Calculations on Co₆TaGeSi [P6̄] with r²SCAN yield a total magnetic moment per atom of 0.5 μB/atom.
Calculations on VFe [Pm-3m] (-1.5% biaxial strain in the (001) plane) with r²SCAN (remark: doubtful) yield a total magnetic moment per atom of 0.4 μB/atom. Experimentally, unstrained VFe (Pm-3m) has a saturation moment per atom of 0.41 μB (saturation magnetisation).
With GGA-PBE, we obtain for Co₇Zn₃Ga₄ [R3] a total magnetic moment per atom of 0.5 μB/atom.
With r2SCAN+rVV10, we obtain for tetragonal iron(II) telluride [P4/nmm] a total magnetic moment per atom of 1.2 μB/atom.
With GGA-PBE, we obtain for AgCrSSe [R3m] (fixed NaCrSSe cell) a total magnetic moment per atom of 0.8 μB/atom.
Calculations on MnPSe3 [C2/m] (on the lattice of MnPS3) with r²SCAN yield a total magnetic moment per atom of 0.0 μB/atom.
With GGA-PBE, we obtain for V2Cu2Al3Ge5 [Cmcm] a total magnetic moment per atom of 0.0 μB/atom.
With PBE+U, we obtain for Ba2YFe3O7 [C2/m] a total magnetic moment per atom of 0.1 μB/atom.